Simulation summary

According to PBE+D3, a Se-on-Cl substitution (9-fold site) in BaSrF2Cl2 (Imma, orthorhombic) (substituted fraction x = 1/8) (remark: doubtful: it includes the strain energy of another functional's geometry) has a substitution energy E_sub of 3.50 eV. At the LDA level, Ti substituting for Zr in ZrSnS4 (P-3m1) (1 in 4) shows a substitution energy E_sub of 0.97 eV. According to LDA, the (10-10) surface of ZrMo2N3 (P6322) (4.3 Å film) has a surface energy γ of 2.70 J/m2. At the PET-MAD-S 1.6 (machine-learned potential) level, ScAl2Ru3 (P-3m1, trigonal) shows an E_form of -0.65 eV per atom. At the PBEsol level, the (100) surface of ZrMoTe8 (P422) (12.9 Å film) shows an average nearest-neighbor distance of 2.827 Å, a film thickness (nucleus to nucleus) of 10.54 Å and a minimum atomic pair distance r_min of 2.790 Å. According to MEAM (force field), the (11-20) surface plane of NiPd (R-3m, rhombohedral) (t_film = 5.4 Å) has a surface energy γ of 1.66 J/m2. According to PBE, Ge substituting for As in InAlAsBi (R3m) (1 in 7) has a substitution energy E_sub of 1.02 eV. At the MACE-MPA-0 (machine-learned potential) level, ferroelectric LiNbO3 (R3c, rhombohedral) shows a volume per atom of 11.2 Å³/atom. Experiment gives LiNbO3 (R3c) a volume of 10.62 Å³/atom (300 K, diffraction). At the PBEsol level, a nanosheet of Bi2InSbTe6 (remark: doubtful) shows an electron affinity χ of 4.95 eV. At the r2SCAN level, a neutral Li monovacancy (next to 4 Ge and 4 Li) in Li2AuGe (F-43m, cubic) (32-atom supercell) shows a mean outward displacement of first-shell atoms from the defect site of -0.147 Å and a maximum host-atom displacement of 0.240 Å. According to PBEsol, a film with its surfaces parallel to the (010) planes of PdNiSi2 (roughly 12 angstroms thick, using the ordered phase's crystallographic axes, outermost palladium atoms replaced by platinum) has a work function of 4.77 eV. At the PBEsol level, a neutral Si monovacancy in TiSiGe (P2/c, monoclinic) (24-atom supercell, referenced to the pure elements) shows a formation energy E_f of 2.41 eV.